DFT results

Q: What does EAM (force field) give for Fe2CoPt3Ni2 intermetallic [Cmmm]?
A: The lowest optical phonon at the zone centre (negative if imaginary) is 63.57 cm⁻¹.

Task: estimate the LAK result for zinc-blende aluminum arsenide [F-43m] (remark: without LO-TO splitting).
Answer: highest zone-center phonon 363 cm-1
As measured, AlAs (F-43m) has a highest zone-centre phonon of 363 cm⁻¹ (zinc blende, Raman).

Q: What does RPBE+D3 give for lithium thiophosphate (Li3PS4) [I-42m] (+1% uniaxial strain along [110])?
A: The volume is 19 Å³/atom.

Q: What does rSCAN give for cubic potassium zinc fluoride (-2.25% uniaxial strain along [001], other dimensions held)?
A: The electron effective mass is 0.46 m_e.

Task: estimate the r2SCAN meta-GGA result for scandium titanium indium carbide (ScTiInC) [P-6m2].
Answer: calculated band gap 0.0 eV

Q: What does DFT-LDA give for gallium phosphide (GaP) [F-43m] (on the lattice of InP)?
A: The bulk modulus is 23 GPa.
Measurements on unstrained GaP (cubic, F-43m) find a bulk modulus of 89 GPa.

Q: What does DFT (PBEsol) give for NiCu4 intermetallic [R-3m] (+1.2% shear strain between [1-100] and [0001])?
A: The calculated band gap is 0.0 eV.
Experiment gives unstrained Cu0.8Ni0.2 (alloy) a band gap of 0 eV (metallic, no gap).

Task: estimate the rev-vdW-DF2 result for Mo3VSe4Te4 [Cm] (+0.5% uniaxial strain along [100]).
Answer: density of states within about 0.4 eV of the Fermi level 0.482 states/eV per atom, energy relative to the unstrained cell 0.063 meV/atom and uniaxial stress, positive in tension 0.189 GPa